First-principles data

HSEsol run on Cu6Pt (R-3) finished: calculated bandgap energy = 0.00 eV
HSE12 run on Al4Y5La (P4/mmm) finished: calculated bandgap energy = 0.00 eV
HSE12s run on PtTl2Cl6(111) slab (Fm-3m), 22.4 Å film finished: calculated bandgap energy = 3.17 eV
r2SCAN run on WSSe (Pmma) finished: calculated bandgap energy = 1.06 eV [experiment: WSSe (P3m1): optical gap = 1.9 eV (film, 1 layer, 0 K, photoluminescence)]
HSE06+D3 run on W2S3Se (Pc) finished: calculated bandgap energy = 1.66 eV
r2SCAN run on CuIr4RuW2 (P3m1) finished: calculated bandgap energy = 0.00 eV
HSE06 run on ZnAuMgBa (R3m) finished: calculated bandgap energy = 0.00 eV
PBEsol run on Fe4PtNi, (110) film, about 8 Å thick (on the ordered crystal's own axes), with Co for the outermost Fe finished: calculated bandgap energy = 0.00 eV